At the GGA-PBEsol level, ScAl2B6 [P6/mmm] shows a density of states within about 0.2 eV of the Fermi level of 0.180 states/eV per atom, a shear modulus (Hill average) of 151.8 GPa, a Young's modulus (Hill average) of 362.6 GPa, an elastic constant C11 of 532.5 GPa, an elastic constant C12 of 104.6 GPa and an elastic constant C13 of 39.58 GPa.

At the GGA-PBEsol level, Hf2PdCu2 [I4/mmm] shows a density of states within about 0.2 eV of the Fermi level of 0.891 states/eV per atom, a shear modulus (Hill average) of 25.90 GPa, a Young's modulus (Hill average) of 73.56 GPa, an elastic constant C11 of 157.4 GPa, an elastic constant C12 of 145.7 GPa and an elastic constant C13 of 154.6 GPa.

At the r²SCAN-L level, monoclinic MgPt2Si2 [C2/m, monoclinic] shows a density of states within about 0.2 eV of the Fermi level of 0.272 states/eV per atom.

At the vdW-DF-cx level, Cu2Sb-type MnAlGe [P4/nmm] (+2% uniaxial strain along [001], other dimensions held) shows a density of states within about 0.2 eV of the Fermi level of 0.422 states/eV per atom, a spin polarisation near the Fermi level of 11.60 % and a largest spin moment on one atom of 2.254 μB. As measured, unstrained MnAlGe (P4/nmm) has an ordered moment of 1.4 μB (powder, for Mn, neutron diffraction).

At the HISS+SOC level, tetragonal SrCoSi [P4/nmm, tetragonal] shows a density of states within about 0.2 eV of the Fermi level of 0.385 states/eV per atom.

According to GAM, V3PtN [Pm-3m] has a density of states within about 0.2 eV of the Fermi level of 0.943 states/eV per atom.

According to HSEsol, hexagonal Y3RhGa3Si2 [P-62m, hexagonal] has a density of states within about 0.2 eV of the Fermi level of 0.192 states/eV per atom.

At the HSE level, Lu4CNO2 [I4/mmm] shows a density of states within about 0.2 eV of the Fermi level of 0.134 states/eV per atom.